CdHg3Zn3Te7 [R3m] (-1.2% biaxial strain in the (0001) plane) was studied in Stillinger-Weber (force field), where its volume equals 30.9 Å³/atom.

monoclinic Rb₃KZn₂Pb₂ [No. 6] (biaxial ε∥ = -2.25%, (001) plane) was studied in DFT-PBEsol, where its volume equals 37.6 Å³/atom.

Within r2SCAN+D3(BJ), orthorhombic TaNb₂MoS₈ [No. 25] (P = 1.5 GPa) is found to have a volume of 18.6 Å³/atom.

tetragonal MgCu₂WN₄ [No. 121] (uniaxial [100] strain of +3%) was studied in DFT (r2SCAN), where its volume equals 12.0 Å³/atom.

Experimentally, AgNCO (P21/m) has a volume of 14.89 Å³/atom (diffraction). AgNCO [P21/m] was studied in r2SCAN+D3(BJ), where its volume equals 14.1 Å³/atom.

monoclinic Hf₂NbVO₈F₂ [No. 8] was studied in PET-OMAD-S (machine-learned potential), where its volume equals 16.8 Å³/atom.

Within DFT (LDA), hexagonal CsScS₂ [No. 194] is found to have a volume of 24.0 Å³/atom.

Experiment gives TiRh3 (Pm-3m) a volume of 13.96 Å³/atom (diffraction). Within DFT-PBEsol, hexagonal TiRh₃ [No. 194] is found to have a volume of 13.8 Å³/atom.

Within DFT (r2SCAN), tetragonal TaNbWMo [No. 93] is found to have a volume of 16.7 Å³/atom.

Within SevenNet-l3i5 (machine-learned potential), Ni5Cu [P-6m2] is found to have a volume of 10.9 Å³/atom.

Within DFT-PBEsol, orthorhombic VPSe [No. 71] is found to have a volume of 14.8 Å³/atom.

Within DFT-PBEsol, tetragonal HfTiZr₄Si₄ [No. 83] is found to have a volume of 17.6 Å³/atom.

Within DFT-PBEsol, monoclinic BaC₂ [No. 12] is found to have a volume of 22.7 Å³/atom.

Experiment gives TiS2 (C2/m) a volume of 39.12 Å³/atom (diffraction). Within r2SCAN+rVV10, TiS2 [R-3m] is found to have a volume of 21.2 Å³/atom.

Within PET-OMat-S (machine-learned potential), orthorhombic Cu₂ZrTe₃ [No. 44] (P = 2 GPa) is found to have a volume of 28.1 Å³/atom.

triclinic Zn₂Ge₂PAs₃ [No. 1] (ordered, space group C2) was studied in PET-OMat-S (machine-learned potential), where its volume equals 22.7 Å³/atom.

hexagonal La₃Ag₃Si₂Ge [No. 189] was studied in hybrid DFT (HSE06), where its volume equals 23.2 Å³/atom.

Hf2Ti4NiSb [Pm] was studied in DFT (r2SCAN), where its volume equals 17.6 Å³/atom.

In the lab, PbTe (Fm-3m) at ambient pressure shows a volume of 33.60 Å³/atom (diffraction). Within DFT-PBEsol, cubic PbTe [No. 221] (P = 4.5 GPa) is found to have a volume of 27.6 Å³/atom.

antifluorite Mg₂Ge [No. 225] (uniaxial [001] strain of -1%) was studied in DFT (r2SCAN), where its volume equals 21.2 Å³/atom.

Within DFT-PBEsol, W2Si3Ge [Amm2] (+2.4% uniaxial strain along [100]) is found to have a volume of 14.0 Å³/atom.

orthorhombic Ti₅Co₆Ni [No. 71] (P = 4.5 GPa) was studied in DFT (r2SCAN), where its volume equals 12.0 Å³/atom.

Within DFT (LDA), Cu2In2SnSb [R3m] is found to have a volume of 20.8 Å³/atom.

As measured, unstrained ZnS (4-layer polytype, P63mc) has a volume of 19.81 Å³/atom (diffraction). ZnS [P3m1] (-1.6% biaxial strain in the (11-20) plane) was studied in Stillinger-Weber (force field), where its volume equals 19.5 Å³/atom.